Calculated properties

Nb3AlC2 in P63/mmc by rSCAN (remark: doubtful: it includes the strain energy of another functional's geometry) → ΔHf -0.70 eV/atom
monoclinic Mg4ZrSiO8 in C2/m by DFT (PBEsol) → volume 10.8 Å³/atom
Cd2Bi2S4IBr in Cm, +2.4% biaxial strain in the (001) plane by r2SCAN meta-GGA → calculated bandgap 1.98 eV
orthorhombic Ti2CN in Pmmn, +1.6% uniaxial deformation along [010] by r2SCAN meta-GGA → a 3.020 Å, lattice parameter b 4.346 Å, unit-cell parameter c 6.057 Å, calculated density 5.087 g cm⁻³, mean nearest-neighbor separation 2.127 Å, shortest N–neighbor distance in the first coordination shell 2.144 Å
orthorhombic HfV3O8 in Pmmm by DFT (PBEsol) → longest V–X distance (X = first-shell neighbor) 1.981 Å
trigonal InGa2Sb3 in P3m1 by DFT-LDA → volume 29.6 Å³/atom
cubic CdZnSc4O8 in F-43m by MACE-MPA-0 (machine-learned potential) → GH 58.05 GPa, E_VRH 153.5 GPa, second-order elastic constant C11 195.0 GPa, second-order elastic constant C12 118.4 GPa, second-order elastic constant C44 76.72 GPa, Poisson's ratio (Voigt–Reuss–Hill average) 0.322
akimotoite (MgSiO3), ε = +2% along [0001], all other strain components zero by rigid-ion Morse (force field) → softest optical mode frequency at q = 0 (negative if unstable) 178.9 1/cm
monoclinic Ru2GeSi in P2_1, -1.6% uniaxial deformation along [010] by DFT (PBE) → a 4.837 Å, lattice parameter b 4.739 Å, unit-cell parameter c 4.852 Å, calculated density 9.044 g cm⁻³, mean nearest-neighbor separation 2.427 Å, shortest Ru–neighbor distance in the first coordination shell 2.413 Å
cubic Pd3Fe in Pm-3m, at the lattice parameters of Ni3Fe by DFT (PBE) → magnetic moment per atom 0.94 μ_B/atom [experiment: unstrained Pd3Fe (Cu3Au type, Pm-3m): saturation moment per atom = 1 μB (approximate value)]
Ag in P6/mmm by CHGNet 0.3.0 (machine-learned potential) (remark: without LO-TO splitting) → ω_max(Γ) 155 1/cm
orthorhombic MgZn3O4 in Amm2 by GLLB-SC → calculated bandgap 3.04 eV [experiment: MgZn3O4 (alloy, P63mc): band gap = 3.83 eV (film, optical absorption)]
rhombohedral GaIn4N5 in R3m by DFT (PBE) → volume 15.2 Å³/atom
antifluorite Li2Te in Fm-3m by DFT (PBEsol) → calculated minimum direct energy gap 3.142 eV
3R-MoSe2 in R3m by rev-vdW-DF2 → volume 20.5 Å³/atom
tetragonal CdSnO2 in I4mm, at the lattice parameters of MgSnO2 by HSE06 hybrid DFT → calculated minimum direct energy gap 1.839 eV
tetragonal Li2MnFeO4 in I-4m2 by DFT (PBEsol) → density of electronic states g(E) within roughly 0.2 eV on either side of the Fermi level 0.468 states/eV per atom, spin polarisation near the Fermi level -43.60 %, maximum site-projected spin moment 3.680 Bohr magnetons
B2 CuPd, (001) biaxial strain, ε = -2% by AM05 → volume 12.8 Å³/atom [experiment: unstrained CuPd (Pm-3m): volume = 13.34 Å³/atom (diffraction)]
tetragonal Ca2TiNbO6 in P4/mmm, at the lattice parameters of Sr2TiNbO6 by DFT (PBEsol) → mean nearest-neighbor separation 2.139 Å, ⟨d⟩ from the Ca site to its 12 NNs 2.800 Å
orthorhombic SnO2 in Pbca, at the lattice parameters of TiO2 by DFT (PBEsol) → mean nearest-neighbor separation 1.996 Å, ⟨d⟩ from the Sn site to its 6 NNs 2.089 Å
HfPtSe4 in P2/m by PBE+D3(BJ) → volume 22.4 Å³/atom
WGeSi in I4mm by revTPSS → density of electronic states g(E) within roughly 0.2 eV on either side of the Fermi level 0.144 states/eV per atom
orthorhombic K3Co2O4 in Cmcm by PBE+U → magnetic moment per atom 0.33 μ_B/atom
orthorhombic CaSrTi2O6 in Amm2 by HSE06 hybrid DFT → calculated minimum direct energy gap 4.004 eV
cubic NiAsSe in P2_13, under 16 GPa by rSCAN → density of electronic states g(E) within roughly 0.4 eV on either side of the Fermi level 0.426 states/eV per atom
NiAg2In in P3m1 by PET-OMat-S (machine-learned potential) → bulk elastic modulus 81 GPa
cubic Nb3MoN4 in Pm-3m by DFT (PBEsol) (remark: doubtful) → density of electronic states g(E) within roughly 0.2 eV on either side of the Fermi level 0.515 states/eV per atom
monoclinic Sc5AlN6 in Cm by DFT (PBE) → average electron effective mass 0.43 mₑ
cubic CoFe in Fd-3m by DFT (PBE) → magnetic moment per atom 2.09 μ_B/atom [experiment: CoFe (CsCl type (B2), Pm-3m): saturation moment per atom = 2.35 μB (atomically ordered)]
monoclinic YAlGa4N6 in Cm by DFT (PBE) → calculated density 5.299 g cm⁻³, mean nearest-neighbor separation 1.958 Å, a 5.737 Å, lattice parameter b 9.930 Å, unit-cell parameter c 5.268 Å, cell angle beta (conventional cell) 90.16 °
rhombohedral NbCu in R-3m by r2SCAN+rVV10 → calculated bandgap 0.00 eV
hexagonal MnRh3B2C2 in P-6m2, -2.4% uniaxial deformation along [0001] by DFT-LDA → mean lateral strain ε_lat 0.988 %